{"formula": "rock salt TaC", "sg": "Fm-3m", "xc": "r2SCAN meta-GGA", "volume [Å³/atom]": 11.2, "experiment": "volume = 11.04 Å³/atom (diffraction)"}
{"formula": "TiTaO4", "sg": "P2/c", "xc": "r2SCAN meta-GGA", "volume [Å³/atom]": 11.2}
{"formula": "AgPtCuAl5", "sg": "P4mm", "case": "-1.5% uniaxial strain parallel to [001]", "xc": "EAM (force field)", "remark": "doubtful: it relaxed to a cell whose proportions differ from the given one's by over 8%", "volume [Å³/atom]": 15.6}
{"formula": "TiMoReSe6", "sg": "Cm", "xc": "rev-vdW-DF2", "volume [Å³/atom]": 20.6}